Calculated properties

Within the study of adsorption in HSE06 (starting from r²SCAN's structures), Zr4GaN2(130) in Cmcm is found to have a H adsorption energy (HSE06) of -1.54 eV.
VNi6Ge in P4/mmm was studied in r2SCAN, where its heat of formation equals -0.2 eV per atom.
CrSeBr in Pmmn was studied in HSE06, where its computed minimum vertical gap between the valence and conduction bands equals 1.07 eV.
Within r2SCAN, YCo3B2 in P6/mmm is found to have a G-modulus of 139 GPa and an E of 341 GPa.
MoMn2P12 in C2/c was studied in r²SCAN+rVV10, where its net magnetization equals 0.0 Bohr magnetons per atom.
Within the study of adsorption in HSE06+D4 (starting from r²SCAN's structures), Mg7Ga(0001) in P-6m2 is found to have a chlorine adsorption energy E_ads at the HSE06-D4 level of -2.03 eV.
Within r²SCAN+rVV10, the (001) surface of TiMoTc in Cmcm is found to have an E_vac − EF of 4.6 eV.
SrAgSn3 in I4mm was studied in r²SCAN+rVV10, where its net magnetization equals 0.0 Bohr magnetons per atom.
Ba8LaRh7F40 in P-1 was studied in r2SCAN, where its heat of formation equals -3.0 eV per atom.
A (001)-oriented surface of barium metavanadate (BaV2O6) in C222 was studied in r2SCAN, where its ionization potential equals 5.6 eV.
InTe5(20-1) in Cm was studied in r²SCAN+rVV10, where its γ_surf equals 0.3 J m-2.
Within r2SCAN, Ca2CdTe3 in Pnma is found to have a crystal density of 4.87 g cm⁻³, a decomposition energy (negative if stable) of 160 meV per atom and a cohesive energy of 3.32 eV per atom.
Within r²SCAN+rVV10, Ba3Ho4O9(02-27) in R32 (remark: 4f levels left out) is found to have a semi-local DFT electron affinity (EA) of 0.58 eV and a semilocal ionisation potential IP = E_vac − EV of 4.33 eV.
Within RPBE, Sr4AuZn3(001) in Pmm2 (remark: on the first side of (001), next to Sr and Zn) is found to have a RPBE energy barrier for dissociative chemisorption of N2(g) of 1.49 eV, a RPBE transition-state energy for N2 dissociation of 1.495 eV and a dissociative chemisorption energy of N2 with fragments on neighbouring sites at the RPBE level of -0.30 eV.
Within r²SCAN, against HSE06's band edges, Ga incorporated on the Ge sublattice in Sn3GeO5 in P21 is found to have a deepest defect energy level (above the VBM or below the CBM, whichever is closer) of 0.22 eV and an EA − EV for Ga of 0.22 eV.
Within HSE06, UC5O6N2H2 in C2/c is found to have a computed band gap of 3.6 eV.
The (001) surface of Ru2WSi in P4/mmm was studied in r2SCAN, where its E_vac − EF equals 4.8 eV.
BaCe2O4(100) in Pnma was studied in r2SCAN, where its γ_surf equals 0.7 J m-2.
Within r²SCAN+rVV10, BiCd2AlO6 in P21/c is found to have a computed band gap of 1.1 eV.
Within r2SCAN, Bi12FeTa3O28 in P1 (gap: HSE06, wavelength: 589, thickness: 500) is found to have a computed Kane energy parameter of the lowest vertical band-to-band transition of 0.07 eV.
Y4C5 in Pbam was studied in PBEsol, where its volume per atom equals 16 Å³/atom.
Within r²SCAN+rVV10, InGaSeS in R3m is found to have a G-modulus of 19 GPa and an E of 48 GPa.
Within HSE06, with r²SCAN's spin-orbit correction, Cd4BeTe5 in I-4 (wavelength: 450, thickness: 1000, diameter: 30, bias: 2, gap: HSE06, bands: semilocal) is found to have a computed energy gap of the photodiode's absorbing layer of 1.71 eV.
Within a hybrid's calculation of manganese's light (HSE06 ΔSCF on r²SCAN+U's structure, scaled to measurement), Ca2Sb2S5 in P21/c is found to have a photon energy of Mn(II) emission of 1.836 eV.